First-principles data

Rb2ThCl4IBr (Cm), on the lattice of Cs2ThCl4IBr by r²SCAN+rVV10+SOC -> calculated min. direct gap 4.125 eV
B₇PSb₆ (I4̄m2) by r²SCAN+SOC (remark: doubtful: the gap is so narrow that the bands may be crossed or inverted) -> calculated min. direct gap 0.083 eV
SrSnF₆ (Fm3̄m) by DFT-LDA -> calculated min. direct gap 5.715 eV
YScV2O8 (I-4), +1.5% biaxial strain in the (001) plane, other dimensions held by HSE06 hybrid DFT -> calculated min. direct gap 4.115 eV
Ag₄Cl₃Br (I4̄2m), ε_[001] = +0.75%, uniaxial by r²SCAN-L -> calculated min. direct gap 1.427 eV
Ga₄Al₄TeSe₇ (P3m1), ε_[112̄0] = +1%, uniaxial by vdW-DF -> calculated min. direct gap 1.177 eV
RbCuO (I4/mmm) by DD-RSH-CAM -> calculated min. direct gap 4.321 eV
Sc3GaN4 (Pmmm), +1.6% biaxial strain in the (010) plane by PBEsol0 -> calculated min. direct gap 2.169 eV
InGaN₂ (P4̄m2), pressure: 15 GPa by r2SCAN meta-GGA -> calculated min. direct gap 0.965 eV [lab value: In0.5Ga0.5N (alloy, wurtzite, P63mc): band gap 1.75 eV (film, 295 K, optical absorption)]
ZrTiPt2Si2 (P-4m2), -1.5% biaxial strain in the (001) plane by sX-LDA -> calculated min. direct gap 1.153 eV, ΔE vs. the undeformed cell 5.995 meV atom⁻¹, average in-plane normal stress (+ tensile, − compressive) -3.484 GPa
Bi₂Ge₂O₇ (C2/m) by HSE06 hybrid DFT -> calculated min. direct gap 3.158 eV, directionally averaged hole effective mass (harmonic mean) 1.093 m₀
AsF₃ (trifluoroarsine) (Ama2) by B3PW91 -> calculated min. direct gap 7.477 eV